First-principles data

Cu2O3 [P21/m]; DFT-HSE06; calculated bandgap energy: 1.11 eV
Ho3NSe3 [C2/c]; GW (G0W0 from r2SCAN) (remark: 4f levels left out); calculated bandgap energy: 2.92 eV
La2YC6 [C2/m]; DFT-r2SCAN; calculated bandgap energy: 0.00 eV
KNa2MnF6 [P-1]; r2SCAN+U; calculated bandgap energy: 1.66 eV
AgF4 [I4/mmm]; DFT-PBE; calculated bandgap energy: 0.00 eV
Pb2ZnTeO6 [R-3]; DFT-HSE06; calculated bandgap energy: 2.96 eV
AuI [P42/ncm]; DFT-HSE06; calculated bandgap energy: 3.49 eV
LiGaS2 [I-42d]; DFT-HSE06; calculated bandgap energy: 4.13 eV [experimental value: LiGaS2 (orthorhombic Pna21): band gap = 4.15 eV (single crystal, optical absorption)]